DFT results

Task: estimate the PBE result for Ag1 Cl1 (P63/mmc).
Answer: computed band gap 1.38 eV
Measurements on Ag1 Cl1 (Fm-3m) find a band gap of 3.0 eV.

Q: What does HSE06@PBE give for La1 O6 Pb2 Ta1 (C2/m) (same cell size and shape as Ba2LaTaO6)?
A: The computed band gap is 2.92 eV.

Q: What does SCAN give for ordered Ga0.75Al0.25As0.5Sb0.5 (R3m)?
A: The computed band gap is 0.00 eV.

Task: estimate the PBE0@PBE result for Al1 B2 N3 (Fmm2) (at 3 GPa).
Answer: computed band gap 4.41 eV

Task: estimate the LDA result for a sheet of MnFeP2Se6.
Answer: computed band gap 0.31 eV

Q: What does PBE0 give for InScN2 (P3m1) (-2% uniaxial strain along [1-100])?
A: The computed band gap is 3.14 eV.

Q: What does PBE give for orthorhombic Ni2Ge (-2.25% biaxial strain parallel to (001), zero out-of-plane strain)?
A: The computed band gap is 0.00 eV.

Q: What does LDA give for B11 TiAu?
A: The computed band gap is 0.00 eV.

Task: estimate the PBE+D3 result for ordered CdSe0.5Te0.5 (P3m1).
Answer: computed band gap 0.20 eV

Task: estimate the r²SCAN result for Al2 C2 Ti3 Y3 (P4mm) ((100) plane strained biaxially by +3%).
Answer: computed band gap 0.00 eV

Task: estimate the HSE06@PBE result for ordered LiTa0.5Nb0.5O3 (R3) (sheared by +2.25% between the [11-20] and [0001] axes).
Answer: computed band gap 5.42 eV

Task: estimate the HSE06 result for a free-standing 2D crystal of Bi1 P1 Se2 Te1.
Answer: computed band gap 0.48 eV

Q: What does LDA give for N2 O1 Zr2 (I4/mmm) (at 3 GPa)?
A: The computed band gap is 1.54 eV.

Task: estimate the HSE06@PBE result for Ge2 Si3 Sn1 (Imm2).
Answer: computed band gap 0.79 eV

Q: What does HSE03 give for ordered CdSe0.25Te0.75 (P-4m2) (same cell size and shape as Hg4SeTe3)?
A: The computed band gap is 1.24 eV.

Task: estimate the PBE result for Hg1 Ti1 V1 (I4mm) (same cell size and shape as ScVHg).
Answer: computed band gap 0.00 eV

Task: estimate the PBE result for Ba2 O6 Pb1 Zr1 (P4/mmm) (+1% biaxial strain parallel to (110), zero out-of-plane strain).
Answer: computed band gap 1.10 eV

Q: What does HSE06 give for Cd3 P2 (Ia-3)?
A: The computed band gap is 0.75 eV.
Experiment gives Cd3 P2 (P42/nmc) a band gap of 0.55 eV (bulk).

Q: What does PBEsol give for Ge5SiN8 (Pm) (+2% biaxial strain in the (100) plane, other dimensions held)?
A: The computed band gap is 2.04 eV.

Q: What does LDA give for Mo3 Re1 S4 Te4 (Pm) ((001) plane strained biaxially by +0.8%)?
A: The computed band gap is 0.00 eV.

Q: What does r²SCAN give for C3 Ge2 Si5 (Cm)?
A: The computed band gap is 0.00 eV.

Q: What does r²SCAN give for ThCr2Si2-type CeNi2As2?
A: The computed band gap is 0.00 eV.

Task: estimate the GW (G₀W₀@PBE) result for β-PbF2.
Answer: computed band gap 6.23 eV
Measurements on PbF2 (Fm-3m) find a band gap of 5.0 eV (cubic).

Task: estimate the PBE result for ordered Zr0.5Ti0.5N (P4/mmm) (uniaxial strain ε = +1.5% along [001]).
Answer: computed band gap 0.00 eV

Q: What does r²SCAN give for a sheet of Sn2SSe3?
A: The computed band gap is 1.08 eV.

Task: estimate the HSE06 result for O4 Ta1 Y1 (P-4m2).
Answer: computed band gap 3.88 eV
Experimentally, O4 Ta1 Y1 (phase not stated) has an optical gap of 5.0 eV (luminescence excitation spectrum).

Task: estimate the PBEsol result for ordered In0.5Ga0.5P (P3m1).
Answer: computed band gap 0.61 eV
In experiments on In0.5Ga0.5P (alloy, F-43m), the band gap is 1.98 eV.

Task: estimate the BLYP result for Ag1 As1 Cl1 In1 (P3m1) ((0001) plane strained biaxially by +1%).
Answer: computed band gap 0.00 eV

Task: estimate the HSE06@PBE result for MgZnO2 (P3m1) (+2.4% biaxial strain in the (0001) plane).
Answer: computed band gap 3.42 eV
Measurements on MgZnO2 (alloy, P63mc) find a band gap of 4.5 eV (film).

Q: What does PW91 give for S2 Sn1 Sr1 (Pmm2)?
A: The computed band gap is 0.37 eV.

Task: estimate the PBE+rVV10L result for Cu3Au-type NiPt3.
Answer: computed band gap 0.00 eV

Task: estimate the PBE result for a sheet of ZrTiS2Se2 (remark: doubtful: so small a gap may close between the k-points).
Answer: computed band gap 0.07 eV